With PBE+U, we obtain for Ag2Tl3MnF9 [Pmc21] a formation energy of -2.02 eV per atom.

With HSE03, we obtain for TiO2 [P3221] (keeping the SnO2 lattice) a computed band gap of 4.88 eV. In experiments on unstrained TiO2 (phase not stated), the band gap is 3.2 eV (pure).

Calculations on hexagonal GaN (keeping the AlN lattice) with GGA-PBEsol yield a computed band gap of 2.49 eV. In experiments on unstrained GaN (wurtzite, P63mc), the band gap is 3.4 eV (optical).

Calculations on CdFe2O4 [I41/amd] (+1% biaxial strain parallel to (001)) with GGA-PBE yield a magnetization M of 0.00 μ_B/atom.

With SCAN, we obtain for infinite-layer SrFeO2 (spin polarization neglected) (remark: doubtful: it includes the strain energy of another functional's geometry) an energy difference E − E(FM start) of 1463 meV per Fe atom.

Calculations on L10 NiFe [P4/mmm] (-2% biaxial strain in the (001) plane) with EAM (force field) yield an E(ε) − E(0) of 5.292 meV atom⁻¹ and an average in-plane normal stress (+ tensile, − compressive) of -4.423 GPa.

With r²SCAN, we obtain for Hf3W3C5 [Cm] (+1.5% biaxial strain in the (001) plane, other dimensions held) an electronic density of states near the Fermi level (within about 0.4 eV) of 0.356 states/eV per atom, an E(ε) − E(0) of 9.497 meV atom⁻¹ and an average in-plane normal stress (+ tensile, − compressive) of 8.074 GPa.

With rev-vdW-DF2, we obtain for ordered CsPbCl0.5Br2.5 [Fmm2] (biaxially strained by -2.4% in the (010) plane, cell otherwise fixed) a hole eff. mass (directional harmonic avg.) of 0.227 m₀.

Calculations on CdZn3S2Se2 [P3m1] with PET-OMAD-S (machine-learned potential) yield a lowest optical-branch frequency at the BZ center (negative for an imaginary mode) of 37.68 1/cm.

Calculations on a two-dimensional (2D) nanosheet of SnMgO2 (uniaxially strained by +1.5% along a shortest lattice vector) with PBE+D3 (remark: doubtful) yield an electron affinity χ of 0.82 eV.

Calculations on Rb2Mg2SbBi [P4mm] ([001] axis strained uniaxially by -1%) with HSE06@PBE yield a computed band gap of 1.26 eV.

With PET-OMAD-S (machine-learned potential), we obtain for K2NaGaP2 [Ibam] (+3% uniaxial strain along [010]) an atomic volume of 25.4 A^3/atom. Measurements on unstrained K2NaGaP2 (Ibam) find a volume of 25.56 Å³/atom (diffraction).

With PET-OMAD-S+D3(BJ) (machine-learned potential), we obtain for InGa3NAs3 [Pmm2] a formation energy of -0.19 eV per atom.

Calculations on MgCd2Zn3O6 [P3m1] with LDA yield an atomic volume of 12.6 A^3/atom.

Calculations on CrFeAlSb [P21] ([001] axis strained uniaxially by -2%) with GGA-PBE yield a magnetization M of 0.99 μ_B/atom.

With HSE06@PBE, we obtain for GeSi2N4 [Pm] ([010] axis strained uniaxially by -1.5%) a computed direct band gap of 5.348 eV.